Calculated properties

Task: estimate the DFT (r2SCAN) result for Ho3Pd4Ge4 (space group Immm).
Answer: calculated density 9.94 g/cm3, energy relative to competing phases -7 meV/atom and DOS at the Fermi level 0.58 per eV per atom

Task: estimate the DFT (r2SCAN) result for NiTaO4 (space group Cmmm).
Answer: calculated density 7.88 g/cm3, energy relative to competing phases 90 meV/atom and cohesive energy 6.15 eV per atom

Q: What does diffusion Monte Carlo on cohesion (with LDA's fixed nodes) give for Ca10Si3O12(SO4)3F2 (space group Pm)?
A: The cohesive energy E_coh from diffusion quantum Monte Carlo is 5.61 eV per atom.

Measurements on NaMgAs (P4/nmm) find a volume of 23.18 Å³/atom (diffraction).
Task: estimate the DFT (r2SCAN) result for NaMgAs (space group F-43m).
Answer: cell volume per atom 22.8 Å³ per atom